Computed values

| crystal | symmetry | functional | result | observed |
|---|---|---|---|---|
| YVO4 | P4/nbm | r2SCAN | ΔEf -3.2 eV per atom | - |
| Y2AgAl | P4/mmm | r2SCAN | small-sphere absorption in water over the 400–700 nm range 19 μm²/μm³; small-sphere absorption in water over the 700–1350 nm range 5.0 μm²/μm³ | - |
| ZnMn3O(PO4)3 | P21/m | r2SCAN+U | electron mass parallel to the b-axis 0.45 m_0; me* (12° from [001]) 44 m_0 | - |
| Ta2FePd | P4/mmm | r2SCAN | rigidity modulus 70.7 GPa; E-modulus 190 GPa; Poisson's ratio 0.35; calculated density 14.3 g/cm³; inverse volume compressibility 208 GPa; AU 0.96 | - |
| Sc3Pd4Ag | R-3m | r2SCAN | maximum ρλ over the transport axes 11.1 ×10⁻¹⁶ Ω m² | - |
| Rb2TaNiS4 | Fddd | r2SCAN+rVV10 | mean atomic volume 27 A^3/atom | - |
| GeO2 | Cc | r2SCAN shifted to the HSE06 gap | long-wavelength index of refraction 1.59; ε_inf 2.53; n at 589 nm 1.61; birefringence in the long-wavelength limit 0.027; birefringence at a wavelength of 589 nm 0.028; Abbe number (νd) 51 | GeO2 (P42/mnm): electronic permittivity = 4.1 (in the basal plane); GeO2 (amorphous): refractive index = 1.607 (at 589 nm); GeO2 (hexagonal, P3121): size of the birefringence = 0.04 |
| RbFeH4 | C2/m | r2SCAN | electron effective mass me* along the c direction 0.65 m_0; effective electron mass along a* 37 m_0 | - |
| BiMg2RhO6 | R3 | r2SCAN shifted to the HSE06 gap | long-wavelength index of refraction 2.99; ε_inf 8.95; n at 589 nm 4.61; birefringence in the long-wavelength limit 0.087; birefringence at a wavelength of 589 nm 2.287; photon energy hν at the 1 per micron onset of direct absorption 1.27 eV | - |
| Hf2ZrInN | P4/mmm | r2SCAN | reflectance dip wavelength 640 nm; R at the reflectance dip 41 % | - |
| Sr2MgSnO5 | Cmc21 | r2SCAN | average atomic basin volume of strontium from Bader analysis 16.2 Å³; average atomic basin volume of magnesium from Bader analysis 4.9 Å³; average atomic basin volume of tin from Bader analysis 10.7 Å³; average atomic basin volume of oxygen from Bader analysis 15.2 Å³ | - |
| KPbYCl6 | P-31c | r2SCAN with spin–orbit coupling | spin-splitting energy ΔE (VB) 0.00 meV; VB spin-splitting coefficient α 0.00 eV Å; spin splitting ΔCB 0.00 meV; spin-splitting strength α in the conduction band 0.00 eV Å | - |
| La3Ir2In3 | C2/m | r2SCAN | CIELAB lightness 77; CIE 1976 a* coordinate 0.00; CIE 1976 b* coordinate 5; C*ab 5 | - |
| Mg4In3Bi | Pmma | r2SCAN | In 5s projected DOS at the Fermi level (states/eV per In atom) 0.12; In 5p projected DOS at the Fermi level (states/eV per In atom) 0.47; Bi 6s projected DOS at the Fermi level (states/eV per Bi atom) 0.039; Bi 6p projected DOS at the Fermi level (states/eV per Bi atom) 0.40 | - |
| ScCrO3 | P213 | r2SCAN+U | asymptotic Curie temperature -24 K | - |
| CmBr2Cl6 | P-1 | r2SCAN+rVV10 | SOC-corrected formation energy -1.100 eV per atom; electronic density of states N(EF) with SO coupling 0.68 per eV per atom | - |
| NiRh4ZnIn2 | P4/mmm | r2SCAN | principal EFG component Vzz at the Zn site -0.08 ×10²¹ V/m²; EFG asymmetry (Zn) 0.00; magnitude of CQ(Zn) 0.224 MHz; highest ν_NQR(Zn) 0.067 MHz | - |
| Ra2EuSbO6 | Fm-3m | r2SCAN | mean atomic volume 16 A^3/atom | - |
| BiUTe | P4/nmm | r2SCAN+rVV10 | incompressibility 61 GPa | - |
| Lu4Ir7Ge6 | Im-3m | r2SCAN | rigidity modulus 110 GPa; E-modulus 274 GPa; Poisson's ratio 0.25; calculated density 14.6 g/cm³; inverse volume compressibility 183 GPa; AU 0.01 | - |
| C11H12Au2Cl8N2 | Ima2 | r2SCAN+rVV10 | distance to the convex hull 187 meV atom⁻¹; cohesive energy 4.26 eV per atom; calculated density 2.85 g/cm³; SOC-corrected formation energy -0.243 eV per atom | - |
| CrPd4PtP | P4/mmm | r2SCAN | interband contribution to ε2 at 3 eV 15; interband contribution to ε2 at 5 eV 6.9 | - |
| MgCdTeSe | I212121 | r2SCAN with spin–orbit coupling | valence-band ΔSO 0.64 eV; spin-splitting energy ΔE (VB) 0.00 meV; spin splitting ΔCB 0.00 meV | - |
| ScZr2AuN | P4/mmm | r2SCAN | average Bader charge of Sc 1.56 e; average Bader charge of Zr 1.57 e; average Bader charge of Au -2.63 e; average Bader charge of N -2.07 e | - |
| RbLaTe4 | P4/nbm | r2SCAN with spin–orbit coupling | spin-splitting energy ΔE (VB) 0.00 meV; VB spin-splitting coefficient α 0.00 eV Å; spin splitting ΔCB 0.00 meV; spin-splitting strength α in the conduction band 0.00 eV Å | - |
| A-site-ordered perovskite DyCu3Mn4O12 | - | r2SCAN+U | site-projected moment m(Cu), neglecting 4f moments -0.64 Bohr magnetons; site-projected moment m(Mn), neglecting 4f moments 2.88 Bohr magnetons; site-projected moment m(O), neglecting 4f moments -0.10 Bohr magnetons | - |
| FeCoIr3 | R3m | r2SCAN with spin–orbit coupling | magnetocrystalline anisotropy constant 8.11 MJ/m³; E_MAE 1.7 meV per magnetic atom; spin contribution to the magnetization 0.15 T | - |
| Ti2PtGe2 | C2/m | r2SCAN | Ti 3d projected DOS at the Fermi level (states/eV per Ti atom) 1.05; Pt 5d projected DOS at the Fermi level (states/eV per Pt atom) 0.21; Ge 4s projected DOS at the Fermi level (states/eV per Ge atom) 0.010; Ge 4p projected DOS at the Fermi level (states/eV per Ge atom) 0.11 | - |
| Ba5Eu | Cmmm | r2SCAN | saturation magnetisation μ_0M_s 0.26 T; spin polarization ratio at the Fermi level 2 % | - |
| FeRh2Ir9 | P4/mmm | r2SCAN | ΔEf 0.0 eV per atom | - |
| Pd15Sn4Bi | P4/mmm | r2SCAN | interband contribution to ε2 at 0.5 eV 34; interband contribution to ε2 at 0.75 eV 40; interband contribution to ε2 at 1 eV 46; interband contribution to ε2 at 1.25 eV 59; interband contribution to ε2 at 1.5 eV 49; interband contribution to ε2 at 2 eV 33 | - |
| C3H5N13O2 | C2/c | r2SCAN+rVV10 | valence-band hole effective mass at an angle of 7° to the reciprocal axis a* 1.3 m_0; hole band mass in a direction inclined at 7° to [001] 2.5 m_0; effective hole mass parallel to b 11 m_0 | - |